First-principles data

Q: What does DFT (PBEsol) give for Ti4Ni4GeSi3 in #6 (under 8 GPa)?
A: The distance from germanium to the furthest atom in its first coordination sphere is 2.598 Å and the ΔV/V0 is -3.945 %.

Q: What does DFT (PBEsol) give for h-TiAl2 ([001] axis strained uniaxially by +2.25%)?
A: The volume per atom is 15.7 Å3/atom.
When unstrained TiAl2 (Cmmm) is measured, the volume is 16.09 Å³/atom (diffraction).

Task: estimate the r2SCAN meta-GGA result for L12 Pd3Fe.
Answer: avg. Fermi velocity vF 3.897 10⁵ m/s, near-EF spin polarization -48.33 % and max. atomic spin moment ms 3.504 μ_B
As measured, it has an ordered moment of 2.86 μB (for Fe, ordered alloy, neutron diffraction).

Task: estimate the DFT (PBEsol) result for CdMgV2O7 in #5.
Answer: volume per atom 13.1 Å3/atom

Task: estimate the rSCAN result for silver.
Answer: density of states N(E) averaged over approximately EF ± 0.2 eV 0.251 states/eV per atom and avg. Fermi velocity vF 14.89 10⁵ m/s

Q: What does SevenNet-l3i5 (machine-learned potential) give for an atomically thin sheet of ZrSeTe?
A: The mean in-plane stiffness (2D Young's modulus) is 42.92 N/m.

Q: What does DFT (PBEsol) give for AlGaPSb in #6?
A: The formation energy from the elements is -0.26 eV/atom.

Q: What does PET-OMat-S (machine-learned potential) give for an atomically thin sheet of MoSeTe (+1.5% in-plane uniaxial strain perpendicular to the shortest lattice vector)?
A: The frequency of the lowest Γ-point optical mode (negative values denote imaginary frequencies) is 132.0 cm⁻¹.

Q: What does DFT (PBE) give for titanium nitride in #194 (remark: doubtful)?
A: The avg. Fermi velocity vF is 3.570 10⁵ m/s.

Q: What does DFT (PBEsol) give for AuCuSn2 in #164 ([0001] axis strained uniaxially by -2.4%)?
A: The density of states N(E) averaged over approximately EF ± 0.2 eV is 0.317 states/eV per atom, the avg. Fermi velocity vF is 11.49 10⁵ m/s, the strain energy Es is 5.847 meV atom⁻¹ and the uniaxial tensile stress (negative in compression) is -3.946 GPa.

Task: estimate the PET-OMAD-S (machine-learned potential) result for VWCP in #160.
Answer: isotropic shear modulus μ (Hill approximation) 80.24 GPa, Young's modulus (Voigt–Reuss–Hill average) 215.5 GPa, elastic stiffness coefficient c11 336.7 GPa, elastic stiffness coefficient c12 127.2 GPa, elastic stiffness coefficient c13 199.6 GPa and elastic stiffness coefficient c33 344.6 GPa

Task: estimate the revPBE result for Ta3NbC4 in #65.
Answer: density of states N(E) averaged over approximately EF ± 0.4 eV 0.314 states/eV per atom

Task: estimate the r²SCAN+rVV10 result for B2 CdAg (remark: without LO-TO splitting).
Answer: top zone-centre optical mode 137 cm⁻¹

Task: estimate the GW (G₀W₀@PBE) result for α-NaOH in Cmcm (started as P21/m).
Answer: theoretical minimum vertical band gap 5.618 eV

Q: What does DFT (PBE) give for HfZrTi2O8 in I-4 (-2.4% biaxial strain in the (001) plane)?
A: The theoretical band gap Eg is 3.28 eV.

Task: estimate the PBEsol0 result for InAlN2 in P3m1.
Answer: theoretical minimum vertical band gap 2.724 eV
In the lab, Al0.5In0.5N (alloy, wurtzite, P63mc) shows an optical gap of 2.56 eV (film, sputtered on sapphire, degenerate n-type 10^20-10^21 cm-3, Burstein-Moss shifted).